[DFT-r2SCAN] TaNbN (space group #156): elastic stiffness c13 = 219.8 GPa, elastic stiffness c33 = 421.2 GPa, elastic stiffness c44 = 111.5 GPa, unscreened plasma energy averaged over polarisation directions = 6.008 eV, bare in-plane plasma frequency ωp,ab = 5.536 eV, free-carrier plasma energy in the c direction = 6.855 eV
[DFT-PBEsol] wurtzite cadmium sulfide, under an applied pressure of 3 GPa: elastic stiffness c13 = 60.68 GPa, elastic stiffness c33 = 105.9 GPa, elastic stiffness c44 = 12.67 GPa, ν_VRH = 0.409, speed of sound (longitudinal, polycrystalline) = 4.322 km s⁻¹, speed of sound (shear waves, polycrystal) = 1.699 km s⁻¹; vs measured: CdS (P63mc) at ambient pressure: longitudinal speed of sound 4.5 km/s (300 K), transverse speed of sound 1.79 km/s; CdS (hexagonal, P63mc) at ambient pressure: C13 47.9 GPa (single crystal, 293 K, ultrasonic), C33 91.83 GPa (single crystal, 298 K), C44 14.87 GPa (single crystal, 298 K), Poisson's ratio 0.38 (polycrystal, 293 K)
[DFT-PBEsol] alpha-Ti (space group P63/mmc): elastic stiffness c13 = 82.42 GPa, elastic stiffness c33 = 200.3 GPa, elastic stiffness c44 = 41.81 GPa, ν_VRH = 0.333, speed of sound (longitudinal, polycrystalline) = 6.120 km s⁻¹, speed of sound (shear waves, polycrystal) = 3.065 km s⁻¹; vs measured: C13 66 GPa (single crystal), C33 180.7 GPa (single crystal), C44 46.7 GPa (single crystal, 300 K), Poisson's ratio 0.32 (298 K), longitudinal speed of sound 6.33 km/s (polycrystal, 293 K), transverse speed of sound 3.125 km/s (polycrystal, 295 K)
[DFT-PBEsol] AlNbCO (space group P3m1): elastic stiffness c13 = 88.49 GPa, elastic stiffness c33 = 213.8 GPa, elastic stiffness c44 = 40.28 GPa, unscreened plasma energy averaged over polarisation directions = 2.567 eV, bare in-plane plasma frequency ωp,ab = 2.514 eV, free-carrier plasma energy in the c direction = 2.671 eV
[DFT-r2SCAN] AgAl3 (space group I4/mmm): elastic stiffness c13 = 52.20 GPa, elastic stiffness c33 = 176.1 GPa, elastic stiffness c44 = 18.75 GPa, unscreened plasma energy averaged over polarisation directions = 10.31 eV, bare in-plane plasma frequency ωp,ab = 10.52 eV, free-carrier plasma energy in the c direction = 9.894 eV
[DFT-PBEsol] α-nickel(II) sulfide (space group #194): elastic stiffness c13 = 116.9 GPa, elastic stiffness c33 = 245.1 GPa, elastic stiffness c44 = 10.42 GPa, unscreened plasma energy averaged over polarisation directions = 4.645 eV, bare in-plane plasma frequency ωp,ab = 4.013 eV, free-carrier plasma energy in the c direction = 5.704 eV
[DFT-PBEsol] Ta2CuAl (space group #123): elastic stiffness c13 = 132.0 GPa, elastic stiffness c33 = 246.9 GPa, elastic stiffness c44 = 120.7 GPa, unscreened plasma energy averaged over polarisation directions = 4.888 eV, bare in-plane plasma frequency ωp,ab = 5.542 eV, direction-averaged ρλ = 10.35 10⁻¹⁶ Ω m²
[DFT-PBEsol] TiWRuCu (space group #99): elastic stiffness c13 = 180.6 GPa, elastic stiffness c33 = 285.7 GPa, elastic stiffness c44 = 128.1 GPa, unscreened plasma energy averaged over polarisation directions = 3.652 eV, bare in-plane plasma frequency ωp,ab = 4.115 eV, free-carrier plasma energy in the c direction = 2.476 eV
[DFT-PBE] magnesium germanium nitride (space group #166): elastic stiffness c13 = 50.68 GPa, elastic stiffness c33 = 414.5 GPa, elastic stiffness c44 = 122.6 GPa, ν_VRH = 0.194, speed of sound (longitudinal, polycrystalline) = 8.470 km s⁻¹, speed of sound (shear waves, polycrystal) = 5.217 km s⁻¹
[DFT-PBEsol] D022 NbPd3: elastic stiffness c13 = 177.8 GPa, elastic stiffness c33 = 329.6 GPa, elastic stiffness c44 = 124.2 GPa, ν_VRH = 0.316, speed of sound (longitudinal, polycrystalline) = 5.587 km s⁻¹, speed of sound (shear waves, polycrystal) = 2.897 km s⁻¹
[DFT-PBEsol] ZrTaGe2 (space group R-3m): elastic stiffness c13 = 121.8 GPa, elastic stiffness c33 = 178.4 GPa, elastic stiffness c44 = 111.3 GPa, unscreened plasma energy averaged over polarisation directions = 4.210 eV, bare in-plane plasma frequency ωp,ab = 4.191 eV, free-carrier plasma energy in the c direction = 4.249 eV
[DFT-PBEsol] ordered AlP0.5Sb0.5 (space group #115), uniaxial strain ∥ [001]: +0.75%: elastic stiffness c13 = 49.24 GPa, elastic stiffness c33 = 101.6 GPa, elastic stiffness c44 = 44.83 GPa, strain energy per atom = 0.289 meV/atom, uniaxial normal stress (compression negative) = 0.511 GPa, ν_VRH = 0.271